Computed values

## KBiHf2O6 (Amm2), at 8 GPa
GW (G₀W₀@PBE) results
calculated band gap E_g: 5.0 eV

## TiO2 (P42/nmc)
HSE06 results
calculated band gap E_g: 3.9 eV
expt.: TiO2 (anatase, I41/amd): band gap 3.2 eV

## Ag2PdO2 (Immm), shear strain of +0.75% between the [010] and [001] directions
optB88-vdW results
calculated band gap E_g: 0.0 eV

## Cd4Hg2S3Se3 (P3m1)
PBEsol results
calculated band gap E_g: 0.0 eV

## orthorhombic BaTiO3
HSE06 results
calculated band gap E_g: 3.7 eV
expt.: BaTiO3 (tetragonal, P4mm): band gap 3.3 eV

## HgZn3S4 (Cm)
PBEsol results
calculated band gap E_g: 1.2 eV

## Cd3S2Te (P3m1), -2% biaxial strain in the (0001) plane
HSE06 results
calculated band gap E_g: 0.4 eV

## LiCrRu2 (Fm-3m), ε_biax = +0.5% in the (001) plane
PBE results
calculated band gap E_g: 0.0 eV

## InHgAsS3 (Cc)
HSE06@PBE results
calculated band gap E_g: 1.5 eV

## SrCd4S5 (R-3m)
PBEsol results
calculated band gap E_g: 0.8 eV

## PbFe2TiO6 (R3)
PBE results
calculated band gap E_g: 0.8 eV

## monoclinic HfO2 (P21/c), +3% biaxial strain in the (001) plane
PBEsol results
calculated band gap E_g: 4.0 eV
expt.: unstrained HfO2 (monoclinic, P21/c): band gap 5.7 eV

## Li4YSbO6 (C2)
GW (G₀W₀@PBEsol) results
calculated band gap E_g: 5.7 eV

## BiScO3 (Pnma)
HSE06 results
calculated band gap E_g: 4.0 eV

## Mn (Fm-3m), at 2 GPa
AM05 results
remark: doubtful
calculated band gap E_g: 0.0 eV
expt.: Mn (phase not stated) at ambient pressure: band gap 0 eV (a metal, no gap)

## La2RuInO6 (I4/m)
PBEsol results
calculated band gap E_g: 0.0 eV

## NaHgAs (P4/nmm)
PBEsol results
calculated band gap E_g: 0.0 eV

## 4H-SnS2 (P63mc)
HSE06@PBE results
calculated band gap E_g: 1.9 eV
expt.: band gap 2.22 eV (4-layer polytype, optical absorption)

## GaAl2PAs2 (P3m1)
PW91 results
calculated band gap E_g: 1.2 eV

## Li2HOCl (Pnma), ε_biax = -1.2% in the (001) plane
PBE results
calculated band gap E_g: 5.5 eV

## ScTaO4 (P21), +3% biaxial strain in the (100) plane
HSE06 results
calculated band gap E_g: 4.5 eV

## K3GaSe3 (P21/c), (010) plane strained biaxially by -4.5%, remaining dimensions unchanged
HSE06@PBE results
calculated band gap E_g: 3.2 eV

## InGaAlAs3 (P3m1), ε_biax = -3% in the (0001) plane
AM05 results
calculated band gap E_g: 0.0 eV

## CdZn3S4 (P3m1)
HSE06@PBE results
calculated band gap E_g: 2.7 eV
expt.: Cd0.25Zn0.75S (alloy, P63mc): band gap 3.2 eV (film, optical absorption)